DFT (r2SCAN) predicts that Sm5YN4 (samarium yttrium nitride) (P2/c) (remark: 4f moments left out; the magnetic order is undecided) has a maximum atomic magnetic moment μ_max of 0.38 Bohr magnetons, a J_s of 0.00 T, a magnitude of the spin polarization at the Fermi level of 0.00 % and a ferromagnetic stabilization energy relative to the lowest competing magnetic order of -4 meV per magnetic atom. hybrid DFT (HSE06) predicts that the Cr-Al compound Cr4Al (R-3m) has a computed minimum direct energy gap of 0.87 eV. DFT (r2SCAN) predicts that AgGaSnSiP4 (Pc) has a ρ_calc of 4.36 g cm⁻³, a decomposition energy (negative if stable) of 28 meV atom⁻¹ and a cohesive energy per atom of 3.60 eV/atom. DFT (r2SCAN) gives the Fe-Ni-Pt compound FeNiPt2 (P4/mmm) a maximum atomic magnetic moment μ_max of 3.30 Bohr magnetons, a J_s of 1.04 T, a magnitude of the spin polarization at the Fermi level of 68 % and a ferromagnetic stabilization energy relative to the lowest competing magnetic order of 20.4 meV per magnetic atom. Experimentally, NdAlO3 (R-3c) has a formation enthalpy of -1794.1 kJ/mol, or -3.7189 eV/atom (perovskite, 298 K). r2SCAN+rVV10 predicts that NdAlO3 (neodymium aluminum oxide) (R-3c) has a formation energy per atom of -3.7 eV/atom. r2SCAN with the coupling to phonons predicts that VTc2Si (vanadium technetium silicide) (P4/mmm) (spin-orbit: if heavy) has a Sommerfeld constant from r2SCAN with any spin-orbit coupling correction included of 7.93 mJ/(mol K²). DFT (r2SCAN) predicts that HfZrO4 (hafnium zirconium oxide) (I-4m2) (temperature: 300) has a c-axis κ_lat at 300 K from first-principles Boltzmann transport (r²SCAN) of 4.61 W/m·K. DFT (r2SCAN) gives a (001) slab of Li3Sr3La5O12 (lithium strontium lanthanum oxide) (Pm) a specific surface energy of 0.8 J/m^2. In the lab, GaS (P63/mmc) shows a volume of 21.57 Å³/atom (diffraction). r2SCAN+rVV10 gives GaS (gallium sulfide) (R-3m) an average volume per atom of 22 Å^3/atom. DFT (r2SCAN) predicts that TiGe2 (titanium germanide) (P6222) has a bulk modulus B of 125 GPa. r2SCAN+rVV10 predicts that the Zn-Ga compound ZnGa4 (R-3m) has an average volume per atom of 17 Å^3/atom. DFT (r2SCAN) predicts that YNiBeB (yttrium nickel beryllium boride) (Cmcm) has an average volume per atom of 13 Å^3/atom. DFT (r2SCAN) predicts that a (0001) slab of Os3H (osmium hydride) (R-3c) has a specific surface energy of 1.5 J/m^2. hybrid DFT (HSE06) gives NaBeN (sodium beryllium nitride) (R3m) a computed minimum direct energy gap of 1.34 eV. r2SCAN+rVV10 predicts that PbSiF6 (P42/mcm) has a formation energy per atom of -3.2 eV/atom. hybrid DFT (HSE06) gives Na6(XeO6)(O2) (R-3) a computed band gap of 0.9 eV. r2SCANh predicts that K7NaNb8O16F16 (P1) has a computed band gap of 4.3 eV. phonons alone in r2SCAN, at 300 K predicts that Fe3Co3Al4Si2 (iron cobalt aluminum silicide) (Imm2) (spin-orbit: if heavy) has a ρ_ph(300 K) from r2SCAN with any SOC correction of 2.61 μΩ-cm and an electron MFP at 300 K (r²SCAN, incl. SOC correction if any) of 79.1 nm. DFT (r2SCAN) gives Rb3Ba4AgHf2Zr2Nb4O24 (Cmm2) a formation energy per atom of -3.1 eV/atom. r2SCAN+U predicts that MgVO3 (magnesium vanadium oxide) (Cmcm) (remark: the magnetic order is undecided) has a maximum atomic magnetic moment μ_max of 0.72 Bohr magnetons, a J_s of 0.00 T and a ferromagnetic stabilization energy relative to the lowest competing magnetic order of 0.0 meV per magnetic atom. r2SCAN+rVV10 predicts that YBeGe2 (yttrium beryllium germanide) (Cmcm) has a net spin moment of 0.0 Bohr magnetons per atom. DFT (r2SCAN) predicts that the (10-17) surface of Sc4Zr5 (R-3m) has a specific surface energy of 1.5 J/m^2. hybrid DFT (HSE06) gives LiCa7Lu2BiS4F16 (I4mm) a computed band gap of 0.8 eV. r2SCAN+rVV10 predicts that Ba3Rh2F12 (Pn-3m) has a ρ_calc of 5.19 g cm⁻³, a decomposition energy (negative if stable) of 48 meV atom⁻¹ and a cohesive energy per atom of 4.80 eV/atom. hybrid DFT (HSE06) gives YZr9O20 (yttrium zirconium oxide) (P1) a computed band gap of 2.2 eV. HSE06+D3 gives KHTe (Pbca) an average volume per atom of 28 Å^3/atom. r2SCAN+rVV10 gives LaBiTe (lanthanum bismuth telluride) (P4/nmm) a bulk modulus B of 57 GPa. DFT (r2SCAN) predicts that PaTcGe (Pnma) has a G-modulus of 66 GPa and an elastic modulus (E) of 172 GPa. As measured, OsAs2 (Pnnm) has a density of 11.2 g/cm³ (omeiite, 298 K, calculated from cell of natural mineral, about 14% Ru on Os site, X-ray cell). DFT (r2SCAN) gives omeiite (OsAs2) (Pnnm) a ρ_calc of 11.04 g cm⁻³, a decomposition energy (negative if stable) of -184 meV atom⁻¹ and a cohesive energy per atom of 4.90 eV/atom. DFT (r2SCAN) gives PON (Cc) a ρ_calc of 2.69 g cm⁻³, a decomposition energy (negative if stable) of -53 meV atom⁻¹ and a cohesive energy per atom of 4.95 eV/atom. r2SCAN+rVV10 predicts that In2P2O7 (P21/c) has a formation energy per atom of -2.2 eV/atom. r2SCANh predicts that Zn3Si2As6H4 (Fdd2) has a computed minimum direct energy gap of 2.31 eV and a ρ_calc of 4.24 g cm⁻³.